First-principles data

When L10 AuCu in P4/mmm (-2.4% uniaxial strain along [001]) is calculated with PET-OMat-S (machine-learned potential), the elastic strain energy is 0.477 meV per atom and the σ (uniaxial, tension positive) is -0.390 GPa.
When Rh5Ge3 in Cmmm is calculated with PBEsol, the lowest zone-center optical phonon frequency (negative if imaginary) is -72.02 1/cm.
When SnGe7 in P-4m2 is calculated with MACE-MPA-0 (machine-learned potential) (remark: without LO-TO splitting), the highest Γ-point phonon frequency is 260 1/cm. Measurements on Ge0.875Sn0.125 (alloy, diamond cubic, biaxially strained, Fd-3m) find a highest zone-centre phonon of 295 cm⁻¹ (film, 125 K, Raman spectroscopy).
When RuOF in P3m1 is calculated with LDA, the density of states N(E) averaged over approximately E_F ± 0.2 eV is 0.954 states/eV per atom, the average v_F is 1.287 10⁵ m/s, the spin polarisation near the Fermi level is 2.59 % and the largest on-site spin moment is 0.261 Bohr magnetons.